Simulation summary

DFT-r2SCAN run on LiBeN [P21/c] finished: volume per atom = 7.9 Å³/atom; vs expt.: volume 8.58 Å³/atom (diffraction)
DFT-PBEsol run on Li5Tl2 [R-3m, No. 166] finished: volume per atom = 18.1 Å³/atom; vs expt.: volume 18.71 Å³/atom (diffraction)
r2SCAN+rVV10 run on PtBr2F [Immm, No. 71] finished: volume per atom = 22.1 Å³/atom
DFT-r2SCAN run on TaSiS [P4/nmm] finished: volume per atom = 15.6 Å³/atom
DFT-r2SCAN run on Li2PtP [P-6m2, No. 187] finished: volume per atom = 14.7 Å³/atom
r2SCAN+D4 run on LaLuBi2O6 [R3, No. 146] finished: volume per atom = 16.0 Å³/atom
DFT (LDA) run on YMgGa [P4/nmm] finished: volume per atom = 21.6 Å³/atom; vs expt.: YMgGa (P-62m): volume 22.47 Å³/atom (293 K, diffraction)
DFT-r2SCAN run on LaOsSi [P2_13, No. 198] finished: volume per atom = 22.2 Å³/atom
DFT-r2SCAN run on Na2BeI4 [Pnma, No. 62] finished: volume per atom = 36.0 Å³/atom
r2SCAN+rVV10 run on ThPtBiH [F-43m, No. 216] finished: volume per atom = 19.9 Å³/atom
DFT-r2SCAN run on Na2Lu2B2TeO10 [P21/c] finished: volume per atom = 11.7 Å³/atom; vs expt.: volume 11.66 Å³/atom (293 K, diffraction)
DFT-r2SCAN run on Ca2Pd2Zn [Immm, No. 71] finished: volume per atom = 21.2 Å³/atom
DFT-r2SCAN run on BaPd2Sb2 [I4/mmm, No. 139] finished: volume per atom = 25.0 Å³/atom
r2SCAN+rVV10 run on Cs4RbAu2Cl3 [P2/m] finished: volume per atom = 34.4 Å³/atom
DFT-PBEsol run on Ca4Pt3 [P4/mmm, No. 123] finished: volume per atom = 23.3 Å³/atom
DFT-r2SCAN run on CsTiO(BO3) [P3, No. 143] finished: volume per atom = 15.5 Å³/atom
DFT-PBEsol run on TiHg [P4/nmm] finished: volume per atom = 18.4 Å³/atom; vs expt.: TiHg (P4/mmm): volume 18.29 Å³/atom (diffraction)
DFT-r2SCAN run on Th2SnPo [R3m] finished: volume per atom = 34.1 Å³/atom
DFT-HSE06 run on TlTaF6 [R-3, No. 148] finished: volume per atom = 18.4 Å³/atom
DFT-HSE06 run on Si2As2Te [Imm2] finished: volume per atom = 25.1 Å³/atom
DFT-r2SCAN run on uranium boron carbide (UBC) [Cmcm, No. 63] finished: volume per atom = 12.2 Å³/atom
r2SCAN+rVV10 run on K3Be4(P3O10)(PO4)2 [P2_12_12, No. 18] finished: volume per atom = 13.7 Å³/atom
DFT-r2SCAN run on mercury(II) sulfate (HgSO4) [Pmn2_1, No. 31] finished: volume per atom = 12.8 Å³/atom; vs expt.: volume 12.65 Å³/atom (diffraction)
r2SCAN+rVV10 run on ditantalum pentoxide (Ta2O5) [C2/m, No. 12] finished: volume per atom = 13.7 Å³/atom; vs expt.: Ta2O5 (Pmmm): volume 12.73 Å³/atom (diffraction)